At the DFT (r2SCAN) level, In3As2Sb [P1, No. 1] shows a lattice constant a of 4.427 Å, a unit cell dimension b of 7.671 Å, a c lattice constant of 11.71 Å, a ρ_calc of 5.558 g/cc, an average nearest-neighbour interatomic distance of 2.676 Å and a distance from indium to the closest atom in its first coordination shell of 2.637 Å. At the DFT (LDA) level, MnFe2Ni3 intermetallic [P4/mmm, No. 123] (+0.8% biaxial strain in the (001) plane) shows a lattice constant a of 2.411 Å, a c lattice constant of 10.57 Å, a ρ_calc of 9.259 g/cc, an average nearest-neighbour interatomic distance of 2.411 Å, a distance from iron to the closest atom in its first coordination shell of 2.411 Å and a longest Fe bond length in the first coordination shell of 2.471 Å. According to DFT (PBEsol), SnWS5 (tin tungsten sulfide) [C2, No. 5] has a lattice constant a of 15.17 Å, a unit cell dimension b of 7.289 Å, a c lattice constant of 9.580 Å, a ρ_calc of 3.386 g/cc, an average nearest-neighbour interatomic distance of 2.293 Å and a conventional unit cell angle β of 121.0 deg. According to PBE+D3(BJ), TaWSSe3 [P3m1] (-0.75% biaxial strain in the (0001) plane) has a lattice constant a of 3.294 Å, a c lattice constant of 12.57 Å, a ρ_calc of 8.909 g/cc, an average nearest-neighbour interatomic distance of 2.519 Å, a distance from tungsten to the closest atom in its first coordination shell of 2.428 Å and a longest W bond length in the first coordination shell of 2.547 Å. According to DFT (r2SCAN), VWO5 [Pmn21] (+1.2% biaxial strain in the (001) plane) has a lattice constant a of 3.844 Å, a unit cell dimension b of 3.961 Å, a c lattice constant of 12.04 Å, a ρ_calc of 5.700 g/cc, an average nearest-neighbour interatomic distance of 1.788 Å and a distance from tungsten to the closest atom in its first coordination shell of 1.754 Å. According to DFT (r2SCAN), Pt6Si5 (platinum silicide) [P2_1/m, No. 11] (-2% uniaxial strain along [010]) has a lattice constant a of 6.240 Å, a unit cell dimension b of 3.459 Å, a c lattice constant of 15.54 Å, a ρ_calc of 13.00 g/cc, an average nearest-neighbour interatomic distance of 2.397 Å and a distance from platinum to the closest atom in its first coordination shell of 2.338 Å. In the lab, unstrained Pt6Si5 (P21/m) shows a density of 13.373 g/cm³ (X-ray). According to DFT (PBE), barium metatitanate [C222_1, No. 20] has a lattice constant a of 5.852 Å, a unit cell dimension b of 10.01 Å, a c lattice constant of 14.14 Å, a ρ_calc of 5.610 g/cc, an average nearest-neighbour interatomic distance of 2.086 Å and a shortest distance between titanium and a neighbouring atom of 1.856 Å. As measured, BaTiO3 (tetragonal, P4mm) has a density of 6.08 g/cm³ (293 K). According to r2SCAN+D3(BJ), InTaSe4 (indium tantalum selenide) [P-6m2, No. 187] has a lattice constant a of 3.544 Å, a c lattice constant of 13.08 Å, a ρ_calc of 7.140 g/cc, an average nearest-neighbour interatomic distance of 2.671 Å, a distance from selenium to the closest atom in its first coordination shell of 2.620 Å and a longest Se bond length in the first coordination shell of 2.722 Å. At the DFT (r2SCAN) level, NaCrSe2 [R-3m] shows a lattice constant a of 3.758 Å, a c lattice constant of 20.25 Å, a ρ_calc of 4.684 g/cc, an average nearest-neighbour interatomic distance of 2.663 Å, a distance from selenium to the closest atom in its first coordination shell of 2.566 Å and a longest Se bond length in the first coordination shell of 2.566 Å. When it is measured, a = 3.729 Å (α-NaFeO2 type, hexagonal axes). At the DFT (PBEsol) level, eta-Zr4Ru2N (at 4 GPa) shows a lattice constant a of 12.18 Å, a ρ_calc of 8.542 g/cc, an average nearest-neighbour interatomic distance of 2.439 Å, a distance from ruthenium to the closest atom in its first coordination shell of 2.662 Å, a longest Ru bond length in the first coordination shell of 3.164 Å and a relative volume change of -1.986 %. Experimentally, Zr4Ru2N (Fd-3m) at ambient pressure has a = 12.3 Å (powder, X-ray diffraction). According to DFT (r2SCAN), pyrite-type RuS2 [Pa-3] (at 9 GPa) has a lattice constant a of 5.549 Å, a ρ_calc of 6.421 g/cc, an average nearest-neighbour interatomic distance of 2.211 Å, a distance from ruthenium to the closest atom in its first coordination shell of 2.325 Å, a longest Ru bond length in the first coordination shell of 2.325 Å and a relative volume change of -4.336 %. As measured, RuS2 (C2 type, Pa-3) at ambient pressure has a density of 6.14 g/cm³. As measured, RuS2 (pyrite, Pa-3) at ambient pressure has a = 5.607 Å. At the DFT (r2SCAN) level, LiMnO2 [Pmmn] shows a lattice constant a of 2.798 Å, a unit cell dimension b of 4.557 Å, a c lattice constant of 5.708 Å, a ρ_calc of 4.283 g/cc, an average nearest-neighbour interatomic distance of 1.944 Å and a distance from oxygen to the closest atom in its first coordination shell of 1.898 Å. In the lab, it shows a = 2.808, b = 4.574, c = 5.752 Å (diffraction, on the paper's own axes) and a density of 4.2 g/cm³ (orthorhombic). At the DFT (PBE) level, zinc telluride [F-43m, No. 216] shows a lattice constant a of 6.179 Å, a ρ_calc of 5.433 g/cc, an average nearest-neighbour interatomic distance of 2.676 Å, a distance from tellurium to the closest atom in its first coordination shell of 2.676 Å and a longest Te bond length in the first coordination shell of 2.676 Å. When it is measured, a = 6.102 Å (zincblende) and the density is 5.6 g/cm³ (zincblende, 300 K). According to DFT (PBEsol), delafossite copper indium oxide (+1% biaxial strain in the (10-10) plane) has a lattice constant a of 3.293 Å, a c lattice constant of 17.48 Å, a ρ_calc of 6.319 g/cc, an average nearest-neighbour interatomic distance of 1.923 Å, a distance from oxygen to the closest atom in its first coordination shell of 1.837 Å and a longest O bond length in the first coordination shell of 1.837 Å. Experiment gives unstrained CuInO2 (delafossite, R-3m) a = 3.292, c = 17.388 Å. According to DFT (PBE), SrMg2N2 [P-3m1] (-3.6% biaxial strain in the (0001) plane) has a lattice constant a of 3.508 Å, a c lattice constant of 6.532 Å, a ρ_calc of 3.917 g/cc, an average nearest-neighbour interatomic distance of 2.229 Å, a distance from nitrogen to the closest atom in its first coordination shell of 2.106 Å and a longest N bond length in the first coordination shell of 2.320 Å. When unstrained SrMg2N2 (P-3m1) is measured, a = 3.622, c = 6.359 Å. At the DFT (PBEsol) level, CuSn4 [Ccce] shows a lattice constant a of 6.290 Å and a c lattice constant of 6.280 Å.